First-principles data

Crystal & Symmetry & System & Theory & Remark & Cell volume per atom [A^3/atom] & measured \\
\hline
tin monoxide (SnO) & Cmc2_1 & - & LDA & doubtful: it relaxed to a cell whose proportions differ from the given one's by over 8% & 16.2 & volume 19.88 Å³/atom (diffraction) \\
Li6Hf2O7 & C2/c & -2.4% uniaxial strain along [100] & SevenNet-0+D3(BJ) (machine-learned potential) & - & 10.0 & - \\
LiBaP & P-62m & - & PET-OMat-S (machine-learned potential) & - & 26.2 & - \\
ordered SrHf0.5Zr0.5O3 & I4/m & - & r²SCAN & - & 13.8 & - \\
willemite-II silicon nitride & - & +0.8% uniaxial strain along [001] & GFN1-xTB (tight binding) & - & 10.5 & unstrained Si3N4 (P63/m): volume 10.40 Å³/atom (295 K, diffraction) \\
CdC6 & P6/mmm & - & PBE & - & 18.9 & - \\
Ir3Co & Cmmm & +1.5% biaxial strain in the (001) plane & PET-OMat-S (machine-learned potential) & - & 14.1 & - \\
Zr3Si3N8 & R3 & - & PBE & - & 12.0 & - \\
Ga3AlSb4 & Amm2 & -2% uniaxial strain along [010] & PET-MAD-S 1.6 (machine-learned potential) & - & 28.8 & - \\
antimony sulfobromide (SbSBr) & Pnma & -2% biaxial strain in the (010) plane & PBE+D3(BJ) & - & 25.3 & unstrained SbSBr (Pnma): volume 26.01 Å³/atom (diffraction) \\
MgZnO2 & Pmm2 & Pmm2 order & rigid-ion Morse (force field) & - & 11.9 & - \\
ordered Ga0.5Al0.5P & Cm & - & GFN1-xTB (tight binding) & - & 21.9 & - \\